Computed values

Calculations on the strontium gallium nitride Sr3Ga2N4 [Pnna] with Boltzmann equation in r2SCAN yield a r2SCAN BTE coherent share of κ_lat at room temperature of 17.27 %, a lattice thermal conductivity anisotropy ratio κ_max/κ_min at room temperature (BTE, r2SCAN) of 1.42, a κ_lat along the lowest-conductivity axis (T = 300 K, r²SCAN) of 2.21 W m-1 K-1, a mean fractional phonon linewidth at room temperature from r²SCAN Boltzmann transport calculations of 2.38 % and an average κ_L at room temperature (BTE, r2SCAN) of 2.68 W m-1 K-1.
With Boltzmann equation in r2SCAN, we obtain for the bismuth gallium oxide BiGaO3 [Pcca] a r2SCAN BTE coherent share of κ_lat at room temperature of 15.33 %, a lattice thermal conductivity anisotropy ratio κ_max/κ_min at room temperature (BTE, r2SCAN) of 2.12, a lattice contribution to the thermal conductivity along the least conducting axis at room temperature, calculated by solving the BTE with the r²SCAN functional of 1.89 W m-1 K-1, a mean fractional phonon linewidth at room temperature from r²SCAN Boltzmann transport calculations of 2.80 % and an average lattice thermal conductivity at room temperature (r2SCAN) of 3.02 W m-1 K-1.
Calculations on S4 Se1 Zn5 [I-4m2] with Boltzmann equation in r2SCAN yield a r2SCAN BTE coherent share of κ_lat at room temperature of 1.00 %, a lattice thermal conductivity anisotropy ratio κ_max/κ_min at room temperature (BTE, r2SCAN) of 1.31, a lattice contribution to the thermal conductivity along the least conducting axis at room temperature, calculated by solving the BTE with the r²SCAN functional of 14.89 W m-1 K-1, a mean fractional phonon linewidth at room temperature from r²SCAN Boltzmann transport calculations of 1.60 %, an average κ_L at room temperature (BTE, r2SCAN) of 18.00 W m-1 K-1 and a direction-averaged κ_L (r2SCAN, 300 K, 20 nm grains) of 3.14 W m-1 K-1.
Calculations on chalcopyrite magnesium germanium diarsenide with Boltzmann equation in r2SCAN yield a r2SCAN BTE coherent share of κ_lat at room temperature of 0.97 %, a lattice thermal conductivity anisotropy ratio κ_max/κ_min at room temperature (BTE, r2SCAN) of 1.12, a lattice contribution to the thermal conductivity along the least conducting axis at room temperature, calculated by solving the BTE with the r²SCAN functional of 15.28 W m-1 K-1, a mean fractional phonon linewidth at room temperature from r²SCAN Boltzmann transport calculations of 0.60 % and an average lattice thermal conductivity at room temperature (r2SCAN) of 15.91 W m-1 K-1.
Calculations on the calcium zinc nitride Ca2ZnN2 [I4/mmm] with Boltzmann equation in r2SCAN yield a r2SCAN BTE coherent share of κ_lat at room temperature of 1.71 %, a ratio of the largest to the smallest principal lattice thermal conductivity at room temperature calculated with r2SCAN of 1.4, a κ_lat along the lowest-conductivity axis (T = 300 K, r²SCAN) of 10.64 W m-1 K-1, an average frequency-normalised phonon broadening at room temperature at the r2SCAN level of 1.4 % and an average κ_L at room temperature (BTE, r2SCAN) of 12.07 W m-1 K-1.
Calculations on S1 Se1 Sn1 [P21/c] with Boltzmann equation in r2SCAN+rVV10 yield a r2SCAN BTE coherent share of κ_lat at room temperature of 4.96 %, a lattice thermal conductivity anisotropy ratio κ_max/κ_min at room temperature (BTE, r2SCAN) of 2.31, a lattice contribution to the thermal conductivity along the least conducting axis at room temperature, calculated by solving the BTE with the r²SCAN functional of 0.78 W m-1 K-1, a mean fractional phonon linewidth at room temperature from r²SCAN Boltzmann transport calculations of 1.79 % and a mean phonon thermal conductivity κ_ph at room temperature calculated using r2SCAN with van der Waals corrections of 1.24 W m-1 K-1.
With Boltzmann equation in r2SCAN, we obtain for calcium pyrovanadate (Ca2V2O7) [C2/m] a r2SCAN BTE coherent share of κ_lat at room temperature of 11.96 %, a ratio of the largest to the smallest principal lattice thermal conductivity at room temperature calculated with r2SCAN of 1.33, a κ_lat along the lowest-conductivity axis (T = 300 K, r²SCAN) of 3.14 W m-1 K-1, an average frequency-normalised phonon broadening at room temperature at the r2SCAN level of 3.3 % and an average κ_L at room temperature (BTE, r2SCAN) of 3.62 W m-1 K-1.
With Boltzmann equation in r2SCAN, we obtain for wurtzite zinc monoselenide a r2SCAN BTE coherent share of κ_lat at room temperature of 0.31 %, a lattice thermal conductivity anisotropy ratio κ_max/κ_min at room temperature (BTE, r2SCAN) of 1.06, a lattice contribution to the thermal conductivity along the least conducting axis at room temperature, calculated by solving the BTE with the r²SCAN functional of 16.56 W m-1 K-1, a mean fractional phonon linewidth at room temperature from r²SCAN Boltzmann transport calculations of 0.92 %, an average κ_L at room temperature (BTE, r2SCAN) of 16.89 W m-1 K-1 and a direction-averaged κ_L (r2SCAN, 300 K, 20 nm grains) of 3.85 W m-1 K-1. As measured, ZnSe (cubic, F-43m) has a thermal conductivity of 18 W/(m K) (single crystal).
With Boltzmann equation in r2SCAN, we obtain for NdBiO3 [R3c] a r2SCAN BTE coherent share of κ_lat at room temperature of 11.00 %, a lattice thermal conductivity anisotropy ratio κ_max/κ_min at room temperature (BTE, r2SCAN) of 1.25, a lattice contribution to the thermal conductivity along the least conducting axis at room temperature, calculated by solving the BTE with the r²SCAN functional of 2.68 W m-1 K-1, a mean fractional phonon linewidth at room temperature from r²SCAN Boltzmann transport calculations of 3.80 % and an average lattice thermal conductivity at room temperature (r2SCAN) of 3.12 W m-1 K-1.
Calculations on 2H-CuAlO2 [P63/mmc] with Boltzmann equation in r2SCAN yield a r2SCAN BTE coherent share of κ_lat at room temperature of 0.34 %, a lattice thermal conductivity anisotropy ratio κ_max/κ_min at room temperature (BTE, r2SCAN) of 1.42, a κ_lat along the lowest-conductivity axis (T = 300 K, r²SCAN) of 55.5 W m-1 K-1, a mean fractional phonon linewidth at room temperature from r²SCAN Boltzmann transport calculations of 1.42 % and an average κ_L at room temperature (BTE, r2SCAN) of 63.13 W m-1 K-1. In the lab, CuAlO2 (delafossite, R-3m) shows a thermal conductivity of 3.5 W/(m K) (298 K, bulk material).
With Boltzmann equation in r2SCAN+rVV10, we obtain for 2H-WSe2 [P63/mmc] a r2SCAN BTE coherent share of κ_lat at room temperature of 0.08 %, a lattice thermal conductivity anisotropy ratio κ_max/κ_min at room temperature (BTE, r2SCAN) of 21.11, a lattice contribution to the thermal conductivity along the least conducting axis at room temperature, calculated by solving the BTE with the r²SCAN functional of 2.72 W m-1 K-1, a mean fractional phonon linewidth at room temperature from r²SCAN Boltzmann transport calculations of 0.21 % and a mean phonon thermal conductivity κ_ph at room temperature calculated using r2SCAN with van der Waals corrections of 39.2 W m-1 K-1. Measurements on it find a thermal conductivity of 2.45 W/(m K) (along c, 295 K, time-domain thermoreflectance).
Calculations on the barium lanthanum copper sulfide BaLaCuS3 [Pnma] with Boltzmann equation in r2SCAN yield a r2SCAN BTE coherent share of κ_lat at room temperature of 11.86 %, a lattice thermal conductivity anisotropy ratio κ_max/κ_min at room temperature (BTE, r2SCAN) of 1.33, a lattice contribution to the thermal conductivity along the least conducting axis at room temperature, calculated by solving the BTE with the r²SCAN functional of 1.68 W m-1 K-1, a mean fractional phonon linewidth at room temperature from r²SCAN Boltzmann transport calculations of 3.69 % and an average κ_L at room temperature (BTE, r2SCAN) of 1.89 W m-1 K-1.
With Boltzmann equation in r2SCAN, we obtain for the barium scandium oxide Ba2Sc2O5 [Pbam] a r2SCAN BTE coherent share of κ_lat at room temperature of 10.80 %, a lattice thermal conductivity anisotropy ratio κ_max/κ_min at room temperature (BTE, r2SCAN) of 1.24, a κ_lat along the lowest-conductivity axis (T = 300 K, r²SCAN) of 3.85 W m-1 K-1, a mean fractional phonon linewidth at room temperature from r²SCAN Boltzmann transport calculations of 2.46 % and an average κ_L at room temperature (BTE, r2SCAN) of 4.19 W m-1 K-1.
Calculations on the calcium lutetium oxide CaLu2O4 [Pnma] with Boltzmann equation in r2SCAN yield a r2SCAN BTE coherent share of κ_lat at room temperature of 15.12 %, a lattice thermal conductivity anisotropy ratio κ_max/κ_min at room temperature (BTE, r2SCAN) of 2.54, a lattice contribution to the thermal conductivity along the least conducting axis at room temperature, calculated by solving the BTE with the r²SCAN functional of 2.00 W m-1 K-1, a mean fractional phonon linewidth at room temperature from r²SCAN Boltzmann transport calculations of 3.88 % and an average κ_L at room temperature (BTE, r2SCAN) of 3.03 W m-1 K-1.
Calculations on the gallium aluminum antimonide Ga3AlSb4 [P-43m] with Boltzmann equation in r2SCAN yield a r2SCAN BTE coherent share of κ_lat at room temperature of 0.38 %, a lattice thermal conductivity anisotropy ratio κ_max/κ_min at room temperature (BTE, r2SCAN) of 1.00, a lattice contribution to the thermal conductivity along the least conducting axis at room temperature, calculated by solving the BTE with the r²SCAN functional of 40.69 W m-1 K-1, a mean fractional phonon linewidth at room temperature from r²SCAN Boltzmann transport calculations of 0.47 % and an average lattice thermal conductivity at room temperature (r2SCAN) of 40.69 W m-1 K-1.
With Boltzmann equation in r2SCAN, we obtain for MgGa2SnN4 [I-42m] a r2SCAN BTE coherent share of κ_lat at room temperature of 0.22 %, a lattice thermal conductivity anisotropy ratio κ_max/κ_min at room temperature (BTE, r2SCAN) of 1.03, a lattice contribution to the thermal conductivity along the least conducting axis at room temperature, calculated by solving the BTE with the r²SCAN functional of 65.85 W m-1 K-1, a mean fractional phonon linewidth at room temperature from r²SCAN Boltzmann transport calculations of 0.41 % and an average lattice thermal conductivity at room temperature (r2SCAN) of 66.6 W m-1 K-1.
Calculations on double perovskite barium indium tantalate with Boltzmann equation in r2SCAN yield a r2SCAN BTE coherent share of κ_lat at room temperature of 5.70 %, a lattice thermal conductivity anisotropy ratio κ_max/κ_min at room temperature (BTE, r2SCAN) of 1.00, a κ_lat along the lowest-conductivity axis (T = 300 K, r²SCAN) of 6.64 W m-1 K-1, a mean fractional phonon linewidth at room temperature from r²SCAN Boltzmann transport calculations of 2.08 % and an average κ_L at room temperature (BTE, r2SCAN) of 6.64 W m-1 K-1.
Calculations on zirconium disulfate (Zr(SO4)2) [Pnma] with Boltzmann equation in r2SCAN yield a r2SCAN BTE coherent share of κ_lat at room temperature of 45.89 %, a ratio of the largest to the smallest principal lattice thermal conductivity at room temperature calculated with r2SCAN of 1.23, a κ_lat along the lowest-conductivity axis (T = 300 K, r²SCAN) of 1.21 W m-1 K-1, an average frequency-normalised phonon broadening at room temperature at the r2SCAN level of 6.5 % and an average κ_L at room temperature (BTE, r2SCAN) of 1.32 W m-1 K-1.
With Boltzmann equation in r2SCAN+rVV10, we obtain for the magnesium tin phosphide MgSnP2 [I-42d] a r2SCAN BTE coherent share of κ_lat at room temperature of 1.00 %, a lattice thermal conductivity anisotropy ratio κ_max/κ_min at room temperature (BTE, r2SCAN) of 1.13, a lattice contribution to the thermal conductivity along the least conducting axis at room temperature, calculated by solving the BTE with the r²SCAN functional of 17.92 W m-1 K-1, a mean fractional phonon linewidth at room temperature from r²SCAN Boltzmann transport calculations of 0.80 % and a mean phonon thermal conductivity κ_ph at room temperature calculated using r2SCAN with van der Waals corrections of 18.7 W m-1 K-1.
With Boltzmann equation in r2SCAN, we obtain for As1 I1 Zn2 [I-42d] a r2SCAN BTE coherent share of κ_lat at room temperature of 20.45 %, a lattice thermal conductivity anisotropy ratio κ_max/κ_min at room temperature (BTE, r2SCAN) of 1.18, a lattice contribution to the thermal conductivity along the least conducting axis at room temperature, calculated by solving the BTE with the r²SCAN functional of 0.82 W m-1 K-1, a mean fractional phonon linewidth at room temperature from r²SCAN Boltzmann transport calculations of 5.74 % and an average κ_L at room temperature (BTE, r2SCAN) of 0.87 W m-1 K-1.
Calculations on the lithium copper indium telluride LiCuIn2Te4 [I-4] with Boltzmann equation in r2SCAN+rVV10 yield a r2SCAN BTE coherent share of κ_lat at room temperature of 0.99 %, a lattice thermal conductivity anisotropy ratio κ_max/κ_min at room temperature (BTE, r2SCAN) of 1.00, a lattice contribution to the thermal conductivity along the least conducting axis at room temperature, calculated by solving the BTE with the r²SCAN functional of 5.45 W m-1 K-1, a mean relative phonon linewidth at room temperature (dispersion-corrected r2SCAN) of 1.6 % and an average κ_L at room temperature (BTE, r2SCAN) of 5.46 W m-1 K-1.
Calculations on double perovskite strontium yttrium tantalate with Boltzmann equation in r2SCAN yield a r2SCAN BTE coherent share of κ_lat at room temperature of 15.68 %, a ratio of the largest to the smallest principal lattice thermal conductivity at room temperature calculated with r2SCAN of 1.1, a κ_lat along the lowest-conductivity axis (T = 300 K, r²SCAN) of 3.04 W m-1 K-1, an average frequency-normalised phonon broadening at room temperature at the r2SCAN level of 3.1 % and an average κ_L at room temperature (BTE, r2SCAN) of 3.15 W m-1 K-1.
Calculations on Ca2Ni3O8 [C2/m] with Boltzmann equation in r2SCAN yield a r2SCAN BTE coherent share of κ_lat at room temperature of 1.24 %, a lattice thermal conductivity anisotropy ratio κ_max/κ_min at room temperature (BTE, r2SCAN) of 1.60, a κ_lat along the lowest-conductivity axis (T = 300 K, r²SCAN) of 14.5 W m-1 K-1, a mean fractional phonon linewidth at room temperature from r²SCAN Boltzmann transport calculations of 0.66 % and an average κ_L at room temperature (BTE, r2SCAN) of 19.42 W m-1 K-1.
Calculations on the scandium tungsten oxide Sc6WO12 [R-3] with Boltzmann equation in r2SCAN yield a r2SCAN BTE coherent share of κ_lat at room temperature of 13.59 %, a lattice thermal conductivity anisotropy ratio κ_max/κ_min at room temperature (BTE, r2SCAN) of 1.30, a lattice contribution to the thermal conductivity along the least conducting axis at room temperature, calculated by solving the BTE with the r²SCAN functional of 5.42 W m-1 K-1, a mean fractional phonon linewidth at room temperature from r²SCAN Boltzmann transport calculations of 2.64 %, an average κ_L at room temperature (BTE, r2SCAN) of 5.96 W m-1 K-1 and a direction-averaged κ_L (r2SCAN, 300 K, 20 nm grains) of 2.78 W m-1 K-1.
Calculations on BaSr3Zr4Se12 [Pm] with Boltzmann equation in r2SCAN yield a r2SCAN BTE coherent share of κ_lat at room temperature of 18.03 %, a lattice thermal conductivity anisotropy ratio κ_max/κ_min at room temperature (BTE, r2SCAN) of 2.78, a lattice contribution to the thermal conductivity along the least conducting axis at room temperature, calculated by solving the BTE with the r²SCAN functional of 0.87 W m-1 K-1, an average frequency-normalised phonon broadening at room temperature at the r2SCAN level of 2.7 % and an average lattice thermal conductivity at room temperature (r2SCAN) of 1.42 W m-1 K-1.
Calculations on BaGeTeO6 [P-6c2] with Boltzmann equation in r2SCAN yield a r2SCAN BTE coherent share of κ_lat at room temperature of 2.56 %, a lattice thermal conductivity anisotropy ratio κ_max/κ_min at room temperature (BTE, r2SCAN) of 2.01, a lattice contribution to the thermal conductivity along the least conducting axis at room temperature, calculated by solving the BTE with the r²SCAN functional of 5.85 W m-1 K-1, a mean fractional phonon linewidth at room temperature from r²SCAN Boltzmann transport calculations of 1.03 % and an average lattice thermal conductivity at room temperature (r2SCAN) of 9.8 W m-1 K-1.
Calculations on Ge4 S1 Se3 [P-1] with Boltzmann equation in r2SCAN+D4 yield a r2SCAN BTE coherent share of κ_lat at room temperature of 3.00 %, an average κ_L at room temperature (BTE, r2SCAN) of 3.88 W m-1 K-1, a mean relative phonon linewidth at room temperature (dispersion-corrected r2SCAN) of 1.0 %, a lattice contribution to the thermal conductivity along the least conducting axis at room temperature, calculated by solving the BTE with the r²SCAN functional of 1.37 W m-1 K-1 and a κ_lat anisotropy (most conductive over least conductive direction) at room temperature in r2SCAN with a dispersion correction of 5.1.
With Boltzmann equation in r2SCAN, we obtain for the zinc beryllium sulfide Zn3BeS4 [R3m] a r2SCAN BTE coherent share of κ_lat at room temperature of 1.83 %, a lattice thermal conductivity anisotropy ratio κ_max/κ_min at room temperature (BTE, r2SCAN) of 1.15, a lattice contribution to the thermal conductivity along the least conducting axis at room temperature, calculated by solving the BTE with the r²SCAN functional of 16.76 W m-1 K-1, a mean fractional phonon linewidth at room temperature from r²SCAN Boltzmann transport calculations of 1.16 %, an average κ_L at room temperature (BTE, r2SCAN) of 18.39 W m-1 K-1 and a direction-averaged κ_L (r2SCAN, 300 K, 20 nm grains) of 3.92 W m-1 K-1.
Calculations on Cd4Te3Se [Pmm2] with Boltzmann equation in r2SCAN yield a r2SCAN BTE coherent share of κ_lat at room temperature of 2.38 %, a lattice thermal conductivity anisotropy ratio κ_max/κ_min at room temperature (BTE, r2SCAN) of 1.06, a lattice contribution to the thermal conductivity along the least conducting axis at room temperature, calculated by solving the BTE with the r²SCAN functional of 4.07 W m-1 K-1, a mean fractional phonon linewidth at room temperature from r²SCAN Boltzmann transport calculations of 2.82 % and an average lattice thermal conductivity at room temperature (r2SCAN) of 4.21 W m-1 K-1.
Calculations on Tb2PbTe [I41/amd] with Boltzmann equation in r2SCAN yield a r2SCAN BTE coherent share of κ_lat at room temperature of 1.74 % and a mean fractional phonon linewidth at room temperature from r²SCAN Boltzmann transport calculations of 0.53 %.
With Boltzmann equation in r2SCAN+rVV10, we obtain for the cesium manganese telluride Cs2MnTe2 [Ibam] a r2SCAN BTE coherent share of κ_lat at room temperature of 11.30 % and a mean fractional phonon linewidth at room temperature from r²SCAN Boltzmann transport calculations of 3.04 %.
Calculations on In1 P1 S1 Zn1 [R3m] with Boltzmann equation in r2SCAN yield a r2SCAN BTE coherent share of κ_lat at room temperature of 0.54 %, a lattice thermal conductivity anisotropy ratio κ_max/κ_min at room temperature (BTE, r2SCAN) of 1.22, a lattice contribution to the thermal conductivity along the least conducting axis at room temperature, calculated by solving the BTE with the r²SCAN functional of 12.41 W m-1 K-1, a mean fractional phonon linewidth at room temperature from r²SCAN Boltzmann transport calculations of 2.01 % and an average lattice thermal conductivity at room temperature (r2SCAN) of 13.3 W m-1 K-1.